DFT results

Pb3Bi(PO4)3 [#9] | LAK | mean atomic volume 15.3 Å^3/atom
B2 ScPt [Pm-3m] | HSEsol | mean atomic volume 17.3 Å^3/atom; vs experiment: volume 17.45 Å³/atom (diffraction)
K3Ta2AsS11 [#9] | LDA | mean atomic volume 22.5 Å^3/atom; vs experiment: volume 24.22 Å³/atom (100 K, diffraction)
Tl2Hg3Te4 (thallium mercury telluride) [#15] | rVV10 | mean atomic volume 34.1 Å^3/atom; vs experiment: volume 31.42 Å³/atom (293 K, diffraction)
skutterudite RhSb3 | HSE06 | mean atomic volume 24.7 Å^3/atom; vs experiment: volume 24.59 Å³/atom (diffraction)
Yb2Ni12P7 [P-6] | r²SCAN+D3 | mean atomic volume 11.9 Å^3/atom; vs experiment: volume 12.36 Å³/atom (diffraction)
monoclinic Ga2S3 | BLYP | mean atomic volume 24.6 Å^3/atom; vs experiment: volume 21.34 Å³/atom (294 K, diffraction)
Bi3O4Cl [C2/c] | optB88-vdW | mean atomic volume 19.0 Å^3/atom; vs experiment: volume 18.66 Å³/atom (293 K, diffraction)
spinel ZnCo2O4 | HSE06 | mean atomic volume 9.3 Å^3/atom
MnGeO3 [#61] | r²SCAN | mean atomic volume 12.2 Å^3/atom; vs experiment: volume 12.20 Å³/atom (diffraction)
KTaO3 [Pm-3m] | optB86b-vdW | mean atomic volume 12.8 Å^3/atom; vs experiment: volume 12.69 Å³/atom (298 K, diffraction)
hydroxyl topaz (Al2SiO4(OH)2) [#62] | r²SCAN | mean atomic volume 8.1 Å^3/atom
TlAsSe2 [#14] | r²SCAN | mean atomic volume 29.0 Å^3/atom; vs experiment: volume 27.29 Å³/atom (293 K, diffraction)
RbCoF3 (rubidium cobalt fluoride) [#221] | B3LYP | mean atomic volume 14.6 Å^3/atom
α-FeP4 | PBEsol | mean atomic volume 14.0 Å^3/atom; vs experiment: FeP4 (C2221): volume 14.13 Å³/atom (diffraction)
SrB4O7 [#31] | vdW-DF-cx | mean atomic volume 8.4 Å^3/atom; vs experiment: volume 8.37 Å³/atom (diffraction)